Simulation summary

| formula | space group | system | observed | theory | remark | result |
|---|---|---|---|---|---|---|
| TiVC₂ | Imma | - | - | DFT-PBE | - | DOS within ~0.4 eV of EF 0.421 states/eV per atom; energy relative to the ordered R-3m structure 11.57 meV/atom |
| LaPb₂TaO₆ | R-3 | - | - | DFT-PBEsol | doubtful: it includes the strain energy of another functional's geometry | ΔHf -2.41 eV/atom |
| CsCl-type NiAl | - | +1% (001) biaxial strain | - | DFT-PBE | - | lowest optical phonon frequency at Γ (imaginary shown as negative) 285.5 cm⁻¹ |
| anatase TiO2 | I41/amd | -1% uniaxial strain along [110] | - | GFN1-xTB (tight binding) | - | ΔE vs. the undeformed cell 0.622 meV/atom; σ (uniaxial, tension positive) -1.934 GPa |
| TiSn₄S₁₀ | P-3m1 | - | - | GLLB-SC | - | computed minimum direct band gap 1.307 eV |
| hexagonal Ag₂O | P-3m1 | - | Ag2O (Pn-3m): volume 17.50 Å³/atom (diffraction) | DFT (r2SCAN) | - | volume per atom 14.2 A^3/atom |
| TiWN₂ | R-3m | - | - | SCAN | - | computed band gap 0.00 eV |
| Sn3ZnO4 | - | sheet, +3% biaxial strain in its plane | - | HSE06@PBE | doubtful | ionisation energy 5.87 eV |
| GeSc₂Te₄ | I-4m2 | - | - | DFT-PBEsol | - | volume per atom 27.8 A^3/atom |
| Cs₂AgLaCl₆ | Fm-3m | - | - | DFT-PBE | - | compression modulus 22 GPa |
| SrFePt | Imma | -2.4% uniaxial strain along [100] | - | DFT-PBE | - | magnetic moment per atom 0.89 Bohr magnetons per atom |
| VCoSi | F-43m | - | VCoSi (Pnma): volume 12.23 Å³/atom (293 K, diffraction) | rSCAN | - | volume per atom 13.0 A^3/atom |
| ordered In₀.₂₅Sc₀.₂₅Al₀.₅N | Pmm2 | - | - | PET-OMAD-S (machine-learned potential) | without LO-TO splitting | ω_max(Γ) 703 cm⁻¹ |
| TaO₂Cl | P4/mmm | - | - | DFT (LDA) | doubtful: it includes the strain energy of another functional's geometry | ΔHf -2.54 eV/atom |
| BAl3N2P2 | Pm | - | - | PET-OMat-S (machine-learned potential) | - | ΔHf -0.70 eV/atom |
| Sr₂FeO₃Cl | P4/nmm | non-spin-polarized | - | DFT (r2SCAN) | - | computed band gap 0.00 eV |
| YSc₂GaN₄ | C2/m | -1.2% strain applied along the [001] axis | - | DFT-PBEsol | - | a 10.26 Å; lattice constant b 4.547 Å; c-axis lattice parameter 8.891 Å; D_calc 5.413 g/cm³; ⟨dNN⟩ 2.158 Å; minimum first-shell coordination distance d_min of N 2.101 Å |
| famatinite (Cu₃SbS₄) | - | - | a = 5.384, c = 10.77 Å (famatinite, tetragonal), density 4.687 g/cm³ (famatinite, 299 K, X-ray density) | DFT (r2SCAN) | - | a 5.370 Å; c-axis lattice parameter 10.74 Å; D_calc 4.724 g/cm³; ⟨dNN⟩ 2.307 Å; minimum first-shell coordination distance d_min of S 2.287 Å; largest S–ligand distance in the first coordination shell 2.438 Å |
| WNi | P4/mmm | +1.6% biaxial strain in the (001) plane, other dimensions held | - | DFT (r2SCAN) | - | DOS within ~0.2 eV of EF 0.848 states/eV per atom; mean Fermi speed 4.195 10⁵ m/s; ΔE vs. the undeformed cell 12.93 meV/atom; half-trace of the in-plane stress tensor (compression negative) 9.738 GPa |
| HfNbCN | C2 | - | - | DFT-PBE | - | DOS within ~0.4 eV of EF 0.319 states/eV per atom |
| ordered Cs₀.₅Rb₀.₅Cl₀.₅I₀.₅ | R3m | at the lattice parameters of CsKClI | - | HSE06@PBE | - | computed band gap 4.85 eV |
| ordered BaTi₀.₅Zr₀.₅O₃ | P4/mmm | at the lattice parameters of Ba₂HfZrO₆ | - | DFT (r2SCAN) | - | compression modulus 127 GPa |
| Ni3Si | Pm-3m | - | - | DFT-PBE | - | νH 0.288; speed of sound (longitudinal, polycrystalline) 6.703 km s⁻¹; isotropic aggregate VS 3.659 km s⁻¹; θD^el 550.1 K |
| YLuO3 | P3m1 | - | - | SevenNet-0 (machine-learned potential) | - | Voigt–Reuss–Hill shear modulus 35.57 GPa; Young's modulus (Voigt–Reuss–Hill average) 99.01 GPa; stiffness matrix element C11 249.1 GPa; stiffness matrix element C12 152.4 GPa; stiffness matrix element C13 105.7 GPa; stiffness matrix element C33 182.1 GPa |